r²SCAN predicts that monocalcium phosphate (CaH$_{4}$P$_{2}$O$_{8}$) (space group P-1) has a heat of formation of -2.08 eV/atom. Experiment gives it a formation enthalpy of -744.4 kcal/mol (298 K). GW (G0W0@r2SCAN) predicts that Rb$_{2}$Ge$_{2}$Se$_{5}$ (space group C2/c) (start: r²SCAN) has a calculated band gap of 3.25 eV. HSE06 predicts that Li$_{4}$SnSe$_{4}$ (space group Pnma) has a calculated minimum direct band gap of 2.68 eV. r²SCAN predicts that Na$_{2}$La$_{2}$PtO$_{6}$ (space group C2) has an elastic shear modulus of 55 GPa and a tensile modulus of 144 GPa. r2SCAN+rVV10 predicts that NaC$_{3}$H$_{10}$P$_{2}$O$_{7}$N·H$_{2}$O (space group P-1) has an elastic shear modulus of 14 GPa and a tensile modulus of 38 GPa. r²SCAN predicts that 2H-gallium phosphide has a calculated band gap of 1.73 eV. Measurements on GaP (P63mc) find a band gap of 2.19 eV (nanostructure, film, 10 K, photoluminescence excitation). r²SCAN gives TiV$_{7}$ (space group R-3m) an elastic shear modulus of 38 GPa and a tensile modulus of 103 GPa. HSE06 predicts that Li$_{3}$LaAs$_{2}$ (space group P-3m1) has a volume of 19.1 Å³ per atom. r²SCAN gives Sc3RuSi3 (space group Pnma) a total magnetic moment per atom of 0.00 Bohr magnetons per atom. HSE06 gives Sc$_{2}$TeSe$_{2}$ (space group Immm) a calculated band gap of 1.33 eV. r²SCAN gives Ge3Te4 (space group R-3m) a volume of 28.1 Å³ per atom. r²SCAN predicts that BaSn3S4 (space group Pm) has a total magnetic moment per atom of 0.00 Bohr magnetons per atom. the RPA on formation and cohesion (on r2SCAN's orbitals) predicts that Ba4SrO5 (space group I4/m) has an atomisation energy per atom within the random phase approximation (RPA) of 4.94 eV/atom and an E$_{f}$ (RPA) of -2.84 eV/atom. r2SCAN+rVV10 gives CuScSe$_{2}$ (space group I-42d) a total magnetic moment per atom of 0.00 Bohr magnetons per atom. r²SCAN predicts that alpha-Pt$_{12}$Si$_{5}$ has an elastic shear modulus of 45.8 GPa and a tensile modulus of 128 GPa. AFQMC on cohesion (with the RPA's size correction) predicts that BaSn$_{2}$Br$_{6}$ (space group P-31m) has an AFQMC cohesive energy of 3.308 eV/atom and a relative correlation contribution to the cohesive energy of 36 %.